compound; space group; case; method; remark; result; lab value
GeHfO3; Pm-3m; under 12 GPa; hybrid DFT (HSE06); -; theoretical E_g^dir 2.866 eV; -
Na3Ba3P2Bi; P-62m; at 3 GPa; TPSSh; -; theoretical E_g^dir 1.273 eV; -
Y2S2Se; R-3m; lattice fixed to that of Bi2S2Se; HSE06+D3(BJ); -; theoretical E_g^dir 3.745 eV; -
Al2CuAgO4; P-6m2; -; GW (G₀W₀@PBE); -; theoretical E_g^dir 2.543 eV; -
lonsdaleite Si; -; -; hybrid DFT (HSE06); -; "theoretical E_g^dir 1.683 eV; m_h* (harmonic average over directions) 0.260 m₀"; "Si (Fd-3m): hole mass 0.537 m_e; Si (phase not stated): smallest direct gap 3.4 eV (4.2 K, at the Γ point)"
2H-YCuO2; P6_3/mmc; (0001) plane strained biaxially by -4.5%, remaining dimensions unchanged; r2SCANh; -; "theoretical E_g^dir 3.820 eV; optical transition energy (median) 8.240 eV"; -
C13H10N4Te5; C2; -0.75% biaxial strain in the (010) plane; HSE06+D3; -; theoretical E_g^dir 2.068 eV; -
Mo3Se2Te4; P3m1; -; HSE06+D3(BJ); -; theoretical E_g^dir 0.677 eV; -
CsBe4As3; P4/mmm; +1.5% [001] uniaxial strain; hybrid DFT (HSE06); -; "theoretical E_g^dir 1.382 eV; m_h* (harmonic average over directions) 0.273 m₀; strain-induced change in total energy 0.911 meV atom⁻¹; applied uniaxial stress (σ > 0 for tension) 1.043 GPa"; -
baddeleyite-type TiO2; P21/c; on the lattice of VO2; hybrid DFT (HSE06); -; theoretical E_g^dir 3.672 eV; unstrained TiO2 (anatase, I41/amd): smallest direct gap 3.5 eV
Ge2BiSbS6; Cm; -; DFT (PBEsol); -; theoretical E_g^dir 0.495 eV; -
ordered Cu2Cd0.5Hg0.5SnTe4; Amm2; under 8 GPa; SCAN0; -; theoretical E_g^dir 1.290 eV; -
tetragonal tungsten bronze K0.6Li0.4NbO3; P4/mbm; (110) plane strained biaxially by -1.5%; r2SCAN+rVV10; -; theoretical E_g^dir 2.680 eV; unstrained K0.6Li0.4NbO3 (P4bm): band gap 3.2 eV (298 K)
antiferrodistortive SrTiO3; -; -; optB88-vdW; -; theoretical E_g^dir 1.872 eV; band gap 3.2 eV (single crystal, 4.2 K, spectroscopic ellipsometry)
ordered OsSbTe0.5S0.5; P-1; -1.2% [010] uniaxial strain; HSEsol; -; theoretical E_g^dir 1.444 eV; -
ordered BiSbSe1.5Te1.5; P2/m; -; r2SCAN50; -; theoretical E_g^dir 1.766 eV; -
InB3N2As2; Pmm2; -; GW (G₀W₀@r2SCAN); -; theoretical E_g^dir 0.607 eV; -
PbGe3Te4; R3m; under 2 GPa; BEEF-vdW; -; theoretical E_g^dir 0.760 eV; -
8H-ZnS; P63mc; started as P63mc; CAM-B3LYP; -; theoretical E_g^dir 6.053 eV; band gap 3.83 eV (8H)
SnZnO2; P2_1/m; under 15 GPa; DFT-LDA; doubtful: the gap is so narrow that the bands may be crossed or inverted; theoretical E_g^dir 0.808 eV; -
Ag4HgGe2O7; Cc; -; hybrid DFT (HSE06); -; theoretical E_g^dir 1.135 eV; -
Al3Sc2In2N7; I4/mmm; (001) plane strained biaxially by -1.5%; hybrid DFT (HSE06); -; theoretical E_g^dir 1.877 eV; -
Sc2InSbO6; R3; -; DFT (r2SCAN); -; theoretical E_g^dir 2.392 eV; -
SrMgO4; C2; -; hybrid DFT (HSE06); -; theoretical E_g^dir 5.399 eV; -